Computed values

Au [Fm-3m], at 3 GPa | DFT-PBEsol | bulk modulus K 192 GPa [experimental value: Au (Fm-3m) at ambient pressure: bulk modulus = 173 GPa]
tetragonal sodium aluminum silicide NaAlSi [#129], +1% (001) biaxial strain | DFT-PBEsol (remark: doubtful) | ρ × λ parallel to the c axis 542.0 10⁻¹⁶ Ω m²
tetragonal gallium indium nitride GaInN2 [#122], lattice fixed to that of ScInN2 | DFT-PBEsol | theoretical energy band gap 0.00 eV [experimental value: In0.5Ga0.5N (alloy, wurtzite, P63mc): band gap = 1.75 eV (film, 295 K, optical absorption)]
anti-CdI2-type Ta2C | DFT-PBEsol | phonon-limited in-plane resistivity ρ_ab at 300 K 15.97 μΩ-cm | phonon-limited electrical resistivity ρ_c at 300 K 12.96 μΩ-cm | electron-phonon interaction constant lambda 0.180 | electron mean free path at 300 K 17.77 nm [experimental value: resistivity = 49 μΩ cm (293 K)]